Compound, Symmetry, Case, measured, Method, Remark, Result
Y3PdZn3Si2, "P31m, trigonal", "neutral zinc vacancy, calculated in a cell of 27 atoms", -, DFT-LDA, -, density of states within about 0.4 eV of the Fermi energy 0.445 states/eV per atom
Ti2MoAl3, -, "(100) film, about 8 Å thick (on the ordered crystal's own axes), with Ga for the outermost Al", -, HSE06 hybrid DFT, -, theoretical energy band gap 0.00 eV
NiTe, R3m, "P substituting for Te, 1 in 15", -, r2SCAN meta-GGA, -, ΔE_sub 0.06 eV
Fe5As(010), "Cmmm, orthorhombic", 17.8 Å thick layer, -, HSE06 hybrid DFT, -, net spin moment 2.37 μB/atom
ZrPt2Si2(100), "P4/nmm, tetragonal", 7.8 Å thick layer, -, HSE06 hybrid DFT, doubtful: it includes the strain energy of another functional's geometry, specific surface energy 1.83 J/m2
ordered Sn0.25Ge0.75, "R-3m, rhombohedral", "neutral tin antisite on the germanium site (site 3 of 3), germanium-rich, 32 atoms/cell", -, AM05, doubtful: it includes the strain energy of another functional's geometry, E_form 0.29 eV
Tl2SiSe3, "P-1, triclinic", "neutral selenium antisite on the thallium site (8-fold site), calculated in a cell of 36 atoms", -, DFT (PBEsol), doubtful, net spin magnetization integrated over the cell 0.333 Bohr magnetons; largest local spin magnetic moment μ_spin 0.093 Bohr magnetons
Nb3B2, P4/mbm, "Sc substituting for Nb (6-fold site), 1 in 18", -, PET-MAD-S 1.6 (machine-learned potential), -, ΔE_sub 0.80 eV
CdZn2Te3, "C2221, orthorhombic", -, -, r2SCAN meta-GGA, -, lattice parameter a 6.280 Å; b lattice parameter 18.71 Å; unit cell dimension c 6.261 Å
MgCd2Hg2Te5(010), "Imm2, orthorhombic", 9.2 Å thick layer, -, HSE06 hybrid DFT, -, theoretical energy band gap 1.82 eV
Cs2GeCl5Br, I4mm, "(100) surface, 3.7 Å film", -, r2SCAN meta-GGA, -, specific surface energy 0.14 J/m2
Ga2AlAs3, "P31m, trigonal", -, -, PET-MAD-S 1.6 (machine-learned potential), -, mean atomic volume 22.9 Å3/atom
YSc2N3, P21/m, "(100) surface, 11.3 Å film", -, mTASK, -, ionization potential (IP) 2.05 eV
PtPd2Ni5, "Pmm2, orthorhombic", -, -, r2SCAN meta-GGA, "doubtful: the cells may be in different spin or electronic states, so their differences needn't come from the stated change", density of states within about 0.4 eV of the Fermi energy 1.130 states/eV per atom; spin polarisation of the electronic states near the Fermi level -72.16 %
Ta2RuNi5, "Cmmm, orthorhombic", -, -, SevenNet-l3i5 (machine-learned potential), -, isotropic shear modulus μ (Hill approximation) 63.99 GPa; VRH-averaged elastic modulus E 175.1 GPa; highest phonon frequency at q = 0 for the cell used in the calculation 260.2 1/cm; Poisson's ratio ν_H in the Hill approximation 0.368; aggregate compressional wave velocity V_P 5.025 km/s; transverse sound velocity v_t of the polycrystalline aggregate 2.297 km/s
ordered RhIn0.2Al0.8(101), "P4/mmm, tetragonal", 8.7 Å thick layer, -, optB86b-vdW, -, vacuum work function 4.09 eV
SrCa2ZnO4, "Cmcm, orthorhombic", "mercury at the zinc position, 1-in-4 replacement", -, r2SCAN+SOC, -, ΔE_sub 3.30 eV
W4Se2STe5, "Cm, monoclinic", -, -, optPBE-vdW, -, theoretical energy band gap 0.69 eV
TaIrZn2, "F-43m, cubic", -, -, HSE06 hybrid DFT, -, theoretical widest gap in the density of states around E_F 0.476 eV; theoretical HOMO-LUMO gap 0.476 eV
WN2 (tungsten dinitride), "P6422, hexagonal", "(10-11) face, 11.9 Å thick layer", -, DFT (PBEsol), -, ionization potential (IP) 4.96 eV
CuSiO3, Pmma, "Mg substituting for Si, 1 in 8", -, r2SCAN+rVV10, not the ground state, lattice parameter a 8.278 Å; b lattice parameter 2.848 Å; unit cell dimension c 4.696 Å; mean distance between the dopant and its 4 nearest neighbours 1.926 Å; atomic volume change ΔΩ/Ω_0 -1.184 %
ZrTiAs(100), "I4/mmm, tetragonal", 7.5 Å thick layer, -, r2SCAN meta-GGA, -, ⟨d_NN⟩ 2.703 Å; height difference between the highest and lowest nuclei in the film 5.893 Å; minimum distance between any two atoms 2.666 Å
KBiS2 (potassium bismuth sulfide), "P-3m1, trigonal", "(11-20) face, 8.1 Å thick layer", "KBiS2 (R-3m): optical gap = 1.55 eV (at room temperature, by diffuse reflectance, on a powder)", HSE06 hybrid DFT, -, theoretical energy band gap 2.66 eV
Ag5AuSn4Sb4, "P-1, triclinic", -, -, DFT (PBEsol), -, average distance from Au to its 7 nearest neighbors 2.837 Å; average distance from Ag to its 7 nearest neighbors 2.851 Å
Na2ZrF6, P-31m, "neutral Zr-on-Na antisite, 27-atom cell", -, DFT-LDA, -, net spin magnetization integrated over the cell 3 Bohr magnetons; largest local spin magnetic moment μ_spin 0.993 Bohr magnetons
BaTiO3, C2221, "Ni substituting for Ti (site 1 of 2), 1 in 6", -, DFT (PBEsol), -, lattice parameter a 5.656 Å; b lattice parameter 9.798 Å; unit cell dimension c 13.76 Å; mean distance between the dopant and its 6 nearest neighbours 1.923 Å; atomic volume change ΔΩ/Ω_0 -2.380 %
TiBi2, -, "(101) film, about 9 Å thick", -, mBEEF, -, density of states within about 0.2 eV of the Fermi energy 0.693 states/eV per atom
Ti3CuZn2, P4/mmm, -, -, HSE06 hybrid DFT, -, density of states within about 0.2 eV of the Fermi energy 0.767 states/eV per atom
RaCrS2, -, "thin film exposing the (001) face, thickness t ≈ 9 Å (ordered-cell indices), O substitution at the outermost S sites", -, r2SCAN meta-GGA, -, net spin moment 1.00 μB/atom
Ca3Al2Si2, "C2/m, monoclinic", "indium at the aluminum position, 1-in-10 replacement", -, GAM, -, density of states within about 0.4 eV of the Fermi energy 0.351 states/eV per atom
Zr4PN2, "Cmcm, orthorhombic", "oxygen at the nitrogen position, 1-in-8 replacement", -, DFT (PBEsol), -, density of states within about 0.4 eV of the Fermi energy 0.458 states/eV per atom
Ca2Zn4Ga3Al, "P-4m2, tetragonal", "lithium at the zinc position (site 2 of 3), 1-in-16 replacement", -, PET-MAD-S 1.6 (machine-learned potential), -, ΔE_sub 0.19 eV